- SnZrSe4 (I-4), +2% (001) biaxial strain: HSE06@PBE computed minimum direct band gap 2.140 eV
- InAl2N3 (Cm), +3% biaxial strain in the (010) plane, other dimensions held: PBEsol mean biaxial stress (tension positive) 11.31 GPa
- murashkoite (FeP), -1% (001) biaxial strain: PBE magnetic moment per atom 0.00 Bohr magnetons per atom
- W2RuAl5 (P4/mmm), applied [100]–[001] shear of +1.12%: r2SCAN density of states N(E) averaged over approximately EF ± 0.2 eV 0.527 states/eV per atom
- WMo2ReS8 (P-6m2), +1% axial strain in the [11-20] direction: GFN1-xTB (tight binding) V/N 17.5 Å^3/atom
- R8 Si (R-3), +1% biaxial strain in the (0001) plane: PBEsol a 9.462 Å, lattice constant c 5.572 Å, crystallographic density Dx 2.591 g/cc, nearest-neighbor distance averaged over all atoms 2.367 Å, min. Si–1NN distance 2.364 Å, d_max from Si to its first coordination shell 2.423 Å [measured: unstrained Si (cubic, Fd-3m): density = 2300 kg/m³]
- CuAu-ordered AlInAs2, +2.4% (001) biaxial strain: PBEsol perpendicular strain ε⊥ along the (001) normal -2.703 %
- wurtzite ZnS (P6_3mc), +2% (0001) biaxial strain: PBE (remark: without LO-TO splitting) highest Γ-point phonon frequency 316 1/cm [measured: unstrained ZnS (F-43m): highest zone-centre phonon = 277.5 cm⁻¹ (16 K, Raman scattering)]